DFT results

Task: estimate the DFT-LDA result for Ge-I.
Answer: volume 21.8 Å³/atom
As measured, it has a volume of 22.63 Å³/atom (298 K, diffraction).

Q: What does MACE-MPA-0 (machine-learned potential) give for monoclinic Li₂HfO₃ [C2/c]?
A: The volume is 10.2 Å³/atom.

Task: estimate the GGA-PBEsol result for hexagonal RuIr [P-6m2].
Answer: volume 13.7 Å³/atom

Q: What does SevenNet-0 (machine-learned potential) give for rhombohedral InBi₂GaO₆ [R3]?
A: The volume is 13.8 Å³/atom.

Task: estimate the MACE-MPA-0+D3(BJ) (machine-learned potential) result for ilmenite-type MgSnO3 [R-3].
Answer: volume 11.4 Å³/atom

Q: What does GGA-PBEsol give for rhombohedral GaAlAsSb [R3m]?
A: The volume is 25.7 Å³/atom.

Task: estimate the GGA-PBE result for rhombohedral PbSiC₂ [R3m].
Answer: volume 14.3 Å³/atom

Q: What does PET-OMat-S (machine-learned potential) give for Cs4Cd3PbBr12 [Im-3m]?
A: The volume is 37.3 Å³/atom.